Computed values

GGA-PBEsol predicts that ScAl5N6 in P3m1 has a volume of 11 Å³ per atom. r²SCAN predicts that In4P3As in R3m has a theoretical smallest direct gap of 0.738 eV. GGA-PBEsol gives In2O7Si2 in C2/m, no. 12 a mean electron mass of 0.35 electron masses. GGA-PBEsol predicts that SiGe3O8 in Immm (+3% biaxial strain in the (001) plane) has an energy relative to the unstrained cell of 31.79 meV/atom and a mean in-plane stress, positive in tension of 18.12 GPa. GGA-PBE predicts that As2CrNiSe6 in C2, no. 5 (under an applied pressure of 2 GPa) has a net moment of 0.2 μB per atom. CHGNet 0.3.0 (machine-learned potential) predicts that InSi in I-4m2, no. 119 has a volume of 22 Å³ per atom. SevenNet-0 (machine-learned potential) gives NaAs2 in Fd-3m a volume of 23 Å³ per atom. r²SCAN gives anhydrite (CaO4S) in Cmcm, no. 63 (uniaxially strained by -1.6% along [100]) a longest distance from S to its first shell of neighbours of 1.474 Å and a mean transverse strain of 0.209 %. GGA-PBE gives Ge3Si3Sn4 in R3m, no. 160 a density of states within about 0.2 eV of the Fermi level of 0.101 states/eV per atom, a shear modulus (Hill average) of 31.27 GPa, a Young's modulus (Hill average) of 77.68 GPa, an elastic constant C11 of 94.27 GPa, an elastic constant C12 of 29.18 GPa and an elastic constant C13 of 26.03 GPa. GGA-PBE predicts that YPtBi in F-43m has a volume of 26 Å³ per atom. r²SCAN gives PtSi4TiZr2 in Pm, no. 6 (+1% (001) biaxial strain) a theoretical band gap of 0.0 eV. LDA gives Mo3NbS8 in P-6m2, no. 187 a volume of 17 Å³ per atom. GGA-PBEsol predicts that alpha-Mg3Sb2 has a density of 4.102 g/cm³, a mean distance to the nearest neighbour of 2.869 Å, a lattice constant a of 4.544 Å, a lattice constant c of 7.162 Å and a mean distance from the Sb site to its 7 nearest neighbours of 2.944 Å. When it is measured, the density is 4.088 g/cm³ (298 K) and a = 4.562, c = 7.229 Å (trigonal, CaAl2Si2-type, 299.45 K, synchrotron powder XRD). GGA-PBE predicts that spinel CdIn2O4 in Fd-3m has a volume of 15 Å³ per atom. When it is measured, the volume is 13.75 Å³/atom (diffraction). GGA-PBE predicts that F6K2NaY in Fm-3m, no. 225 has a shear modulus (Hill average) of 18.42 GPa, a Young's modulus (Hill average) of 47.08 GPa, an elastic constant C11 of 71.86 GPa, an elastic constant C12 of 17.08 GPa and an elastic constant C44 of 14.05 GPa. BLYP predicts that O6Si2Ti in C222, no. 21 (under an applied pressure of 4 GPa) (remark: doubtful) has a hole mass (harmonic mean over directions) of 2.071 m_e. GGA-PBE predicts that NiRh2Ru in P3m1, no. 156 (at the lattice parameters of RuCo2Ni) has a density of states within about 0.2 eV of the Fermi level of 1.167 states/eV per atom and a mean Fermi velocity of 3.702 10⁵ m/s. r²SCAN gives cristobalite-like BO4P (uniaxially strained by -0.5% along [100]) a theoretical band gap of 8.3 eV. GGA-PBE predicts that CuAu-I-type AsGa2Sb (+2.25% (100) biaxial strain, out-of-plane dimension fixed) (remark: doubtful: it includes the strain energy of another functional's geometry) has an energy relative to the unstrained cell of -5.696 meV/atom. PET-OMat-S (machine-learned potential) gives GaAl2P3 in Imm2 (on the lattice of GaAl2As3) a shear modulus (Hill average) of 43.36 GPa and a Young's modulus (Hill average) of 98.01 GPa. GGA-PBEsol predicts that Ge2NiTi in Pmn21, no. 31 has an energy of formation of -0.4 eV per atom. r²SCAN+D4 gives HILi6S2 in C2, no. 5 a hole mass (harmonic mean over directions) of 1.181 m_e. GGA-PBE predicts that GeN4Si2 in I-42d, no. 122 has a lowest optical phonon at the zone centre (negative if imaginary) of 200.8 cm⁻¹, a mean electronic relative permittivity of 5.082, a long-wavelength refractive index (mean over directions) of 2.254 and a birefringence (extraordinary less ordinary index) of 0.000. GGA-PBEsol gives GeHfO6Zn2 in R3, no. 146 (remark: doubtful) a hole mass (harmonic mean over directions) of 3.378 m_e. GGA-PBE predicts that AgAs2CuMn2 in Pm, no. 6 (uniaxially strained by +1.5% along [100]) has a volume of 16 Å³ per atom. GGA-PBEsol predicts that ZrNbMoN3 in P21/m (+1% uniaxial strain along [001]) has a lattice constant a of 5.134 Å, a lattice constant b of 5.513 Å, a lattice constant c of 5.208 Å, a density of 8.387 g/cm³, a mean distance to the nearest neighbour of 2.176 Å and a shortest distance from N to its first shell of neighbours of 2.155 Å. MACE-MPA-0 (machine-learned potential) predicts that AgMg3 in P63/mmc, no. 194 has an energy of formation of -0.1 eV per atom. revTPSS predicts that BHf4Mo2N in P-3m1, no. 164 (under an applied pressure of 16 GPa) has a density of states within about 0.2 eV of the Fermi level of 0.779 states/eV per atom. revPBE predicts that Tl9Sb2AsS9 in P3m1 (+3% biaxial strain in the (11-20) plane, other dimensions held) (remark: doubtful) has a hole mass (harmonic mean over directions) of 1.501 m_e. GGA-PBEsol gives Al2As2InSb in Imm2, no. 44 (uniaxially strained by -1% along [001]) a volume of 26 Å³ per atom. GGA-PBEsol gives In2GeSiO7 in Cm (-3% uniaxial strain along [100]) (remark: doubtful) a hole mass (harmonic mean over directions) of 1.991 m_e and an energy relative to the unstrained cell of 3.808 meV/atom. PBE+D3(BJ) predicts that Bi2Te3-type In2Te3 has a bulk modulus of 43 GPa.